Computed values

Crystal  Space group  System  Functional  Remark  Result  experiment
Sn2ZnN  P63/mmc  -  r2SCAN+SOC  -  volume 17.9 Å³/atom  -
Cu₃AsSe₃S  R3m, No. 160  -  r2SCAN-L  -  volume 21.0 Å³/atom  -
Ti₄WRu₃  P4/mmm, No. 123  -  vdW-DF3-opt2  -  volume 14.7 Å³/atom  -
HgPbF6  R-3  -  DFT (LDA)  doubtful: it relaxed to a cell whose proportions differ from the given one's by over 8%  volume 14.4 Å³/atom  -
V₃C₂N  Immm, No. 71  +1% biaxial strain in the (001) plane  GFN1-xTB (tight binding)  -  energy relative to the unstrained cell 2.689 meV/atom; mean in-plane stress, positive in tension 3.591 GPa  -
YScHf  I4mm, No. 107  -  DFT-r2SCAN  -  density of states within about 0.2 eV of the Fermi level 1.551 states/eV per atom; mean Fermi velocity 2.095 10⁵ m/s; Drude plasma energy (mean over directions) 2.977 eV; Drude plasma energy (in the basal plane) 3.337 eV; Drude plasma energy (along c) 2.077 eV; resistivity times mean free path, ρλ (mean over directions) 13.43 10⁻¹⁶ Ω m²  -
Hg₃Se₂Te  Imm2, No. 44  -  DFT-r2SCAN  -  formation energy -0.23 eV/atom  -
Ag₂SiO₃  P2₁/c, No. 14  -  DFT-r2SCAN  -  formation energy -1.48 eV/atom  -
GaAlB₂Sb₄  Pmm2, No. 25  +2% biaxial strain in the (001) plane  DFT-r2SCAN  without LO-TO splitting  highest zone-center phonon frequency 504 cm-1  -
SiC  P4₂/mnm, No. 136  -3% uniaxial strain along [100]  r2SCAN+D4  -  volume 10.5 Å³/atom  unstrained SiC (R3m): volume 10.36 Å³/atom (diffraction)
InAl3P2Bi2  Cmm2  -  DFT-r2SCAN  -  formation energy -0.22 eV/atom  -
MnCoNi₄  Pmm2, No. 25  at 10 GPa  PET-OMat-S (machine-learned potential)  without LO-TO splitting  highest zone-center phonon frequency 314 cm-1  -
InGa₅P₃Sb₃  P3m1, No. 156  -  WC  doubtful: it includes the strain energy of another functional's geometry  formation energy -0.13 eV/atom  -
IrPtCuAl  Pmmm, No. 47  -  AM05  -  formation energy -0.51 eV/atom  -
NaLiMgSe₂  I4̄m2, No. 119  -  DFT-PBEsol  -  volume 22.6 Å³/atom  -
Ti₄CN₃  Pmmm, No. 47  -  DFT-PBEsol  without LO-TO splitting  highest zone-center phonon frequency 659 cm-1  -
TaWNb₂C₄  Pmm2, No. 25  -  HSE12s+SOC  -  calculated band gap 0.00 eV  -
ZrVO₄  Pc, No. 7  -  PBEsol+SOC  -  net magnetic moment 0.17 μB/atom  -
AuBiOTe  Cmme  -  OFR2  -  formation energy -0.57 eV/atom  -
Nb₃W  Pm3̄n, No. 223  -  DFT-PBEsol  without LO-TO splitting  highest zone-center phonon frequency 257 cm-1  -
Cu₂SnGeTe₄  I4̄2m, No. 121  -  WC  -  density of states within about 0.2 eV of the Fermi level 0.540 states/eV per atom  -
MgHgSi₂P₄  I4̄, No. 82  -  GLLB-SC  doubtful  hole mass (harmonic mean over directions) 0.446 m_e  -
YAsSe₄  P1̄, No. 2  at 0.5 GPa  GLLB-SC  -  calculated smallest direct gap 1.295 eV  -
WP₄  C2/c, No. 15  -  DFT-r2SCAN  doubtful  electron-phonon coupling constant λ 0.109; electrons' mean free path at 300 K 29.59 nm  -
LuMoO₄Br  P1̄, No. 2  -0.8% uniaxial strain along [001]  DFT-HSE06  without LO-TO splitting  highest zone-center phonon frequency 991 cm-1  -
MgZrN₂  R3̄m, No. 166  at 10 GPa  DFT-r2SCAN  -  lattice constant a 3.168 Å; lattice constant c 15.07 Å; density 5.461 g/cm³; mean distance to the nearest neighbour 2.208 Å; shortest distance from N to its first shell of neighbours 2.198 Å; longest distance from N to its first shell of neighbours 2.239 Å  -
ZnPbAsSb  Cc  on the lattice of ZnSnAsSb  DFT-PBEsol  -  density of states within about 0.2 eV of the Fermi level 0.093 states/eV per atom  -
WTiS2Se2  P-6m2  on the lattice of WNbS2Se2  r2SCAN+D3(BJ)  without LO-TO splitting  highest zone-center phonon frequency 417 cm-1  -
ScZrTi₂As₂  I4mm, No. 107  -  DFT-HSE06  -  elastic constant C33 264.4 GPa; elastic constant C44 90.80 GPa; Poisson's ratio (Hill average) 0.242; longitudinal speed of sound in a polycrystal 6.373 km/s; transverse speed of sound in a polycrystal 3.717 km/s; elastic Debye temperature 472.1 K  -
CdMg₂S₂Se  R3m, No. 160  at 4 GPa  DFT-HSE06  -  volume 23.2 Å³/atom  -
SrMg₂O₃  Immm, No. 71  -  DSH  -  calculated band gap 6.49 eV  -
AgCu  P4/mmm  -  HISS+SOC  -  volume 14.9 Å³/atom  -